Simulation summary

Crystal	Symmetry	System	Theory	Remark	Result	experimental value
ordered ZnS0.5Se0.5	R3m, rhombohedral	at a pressure of 2 GPa	DFT-PBEsol	-	calculated min. direct gap 1.528 eV	-
ordered In0.5Ga0.5Se	-	2D sheet	PBE+D3	-	ionization energy 5.86 eV	-
M'-YTaO4	P2/c	started as P2/c	DFT-PBEsol	-	shortest interatomic distance involving Ta 1.875 Å	-
Mn2YNbO6	Cc, monoclinic	-	DFT-r2SCAN	-	crystallographic density D_x 4.775 g/cm3; mean nearest-neighbour distance 1.990 Å; cell parameter a 11.92 Å; b-axis lattice constant 7.829 Å; cell length c 6.179 Å; conventional-cell β 110.8 deg	-
Sc2Al2Sn	P4/mbm, tetragonal	-	DFT-PBE	-	formation energy from the elements -0.42 eV/atom	-
Ti3Nb2N5	R-3m	+1.6% biaxial strain in the (10-10) plane, other dimensions held	DFT-PBEsol	-	electronic density of states near the Fermi level (within about 0.2 eV) 0.428 states/eV per atom; strain-induced change in total energy 11.18 meV per atom; mean in-plane normal stress in the tension-positive convention 10.97 GPa	-
Ti4CN3	Cmmm, orthorhombic	+1% equibiaxial strain in (001)	GFN1-xTB (tight binding)	-	strain-induced change in total energy 2.779 meV per atom; mean in-plane normal stress in the tension-positive convention 4.148 GPa	-
CsSrBr3	Pnma, orthorhombic	uniaxial strain ∥ [010]: -0.75%	DFT-PBEsol	doubtful	hole effective mass m_h* harmonically averaged over directions 6.630 m₀	-
CdAlS2Cl	P2/m	at 1.5 GPa	DFT (LDA)	-	volume 21.0 Å³ per atom	-
CuAu-ordered CuInSe2	-	+1% equibiaxial strain in (001)	DFT-r2SCAN	-	strain-induced change in total energy 0.833 meV per atom; mean in-plane normal stress in the tension-positive convention 0.627 GPa	-
CrCl3	-	2D sheet, cell parameters taken from CrBr3	DFT (LDA)	-	magnetic moment 0.75 μB per atom	-
Pt4GeSi	C2/m	at 6 GPa	PET-OMat-S (machine-learned potential)	-	volume 15.9 Å³ per atom	-
Ag5Ti2F13	C2/m, monoclinic	+1.5% equibiaxial strain in (001)	DFT-PBE	-	strain-induced change in total energy 1.296 meV per atom; mean in-plane normal stress in the tension-positive convention 0.941 GPa	-
In2GaSb2As	Imm2, orthorhombic	-	DFT-PBE	-	volume 32.2 Å³ per atom	-
ordered Zr0.5Hf0.5O2	P-4m2, tetragonal	-	PET-MAD-S 1.6 (machine-learned potential)	without LO-TO splitting	top zone-centre optical mode 667 cm^-1	-
Y2CrMnO6	P-6m2, hexagonal	-	DFT-r2SCAN	doubtful: it includes the strain energy of another functional's geometry	formation energy from the elements -3.04 eV/atom	-
W2MoN3	Immm, orthorhombic	-	DFT-r2SCAN	-	electronic density of states near the Fermi level (within about 0.2 eV) 0.584 states/eV per atom	-
Ti2ZrMoSi4	Pm, monoclinic	uniaxial strain ∥ [100]: +3.6%	DFT-r2SCAN	-	electronic density of states near the Fermi level (within about 0.2 eV) 0.497 states/eV per atom	-
CsBrF6	R-3, rhombohedral	-	SevenNet-l3i5 (machine-learned potential)	-	formation energy from the elements -1.61 eV/atom	-
Ba3AsPO8	R3m, rhombohedral	uniaxial strain ∥ [0001]: +4.5%	HSE06@PBE	-	calculated energy band gap 6.24 eV	-
KFe2PBr	I4mm	at 2 GPa	PET-OMat-S (machine-learned potential)	-	volume 19.0 Å³ per atom	-
cubic SrTiO3	Pm-3m, cubic	uniaxial strain ∥ [001]: -1%	B3LYP	-	calculated min. direct gap 3.909 eV	unstrained SrTiO3 (Pm-3m): smallest direct gap 3.85 eV (spectroscopic ellipsometry at room temperature)
CdHgZnS3	P3m1, trigonal	-	GW (G₀W₀@PBE)	-	calculated energy band gap 1.05 eV	-
Sc2S3	C2/m, monoclinic	uniaxial strain ∥ [010]: +1%	PBE0	-	calculated min. direct gap 3.250 eV	unstrained Sc2S3 (Fddd): band gap 2.8 eV
TaNb3W4Mo4	Cm	-1.5% uniaxial strain along [100]	DFT-PBE	doubtful: the k-mesh, or the interpolation on it, may be too coarse	electronic density of states near the Fermi level (within about 0.4 eV) 0.561 states/eV per atom	-
WSTe	P-3m1	-	PBE+D3(BJ)	-	formation energy from the elements -0.43 eV/atom	-
Pb4S3Se	P2/c	-	DFT-PBEsol	doubtful: it includes the strain energy of another functional's geometry	energy relative to the I4/mmm ordering -3.299 meV per atom	-
Sc2Ga2Al3N7	Cm, monoclinic	-2.4% equibiaxial strain in (001)	PET-OMAD-S+D3(BJ) (machine-learned potential)	-	strain-induced change in total energy 18.14 meV per atom; mean in-plane normal stress in the tension-positive convention -13.57 GPa	-
CsNbO3	Amm2, orthorhombic	-	MACE-MPA-0 (machine-learned potential)	-	volume 20.2 Å³ per atom	CsNbO3 (P21/c): volume 18.67 Å³/atom (diffraction)
rock-salt CaS	-	-	GLLB-SC	-	CBM effective mass 0.45 m₀	-
NbAg3	Pm-3m, cubic	cell parameters taken from VAg3	DFT-PBE	without LO-TO splitting	top zone-centre optical mode 154 cm^-1	-
PbSi5N8	I-4, tetragonal	-	PBE+D3(BJ)	-	CBM effective mass 0.55 m₀	-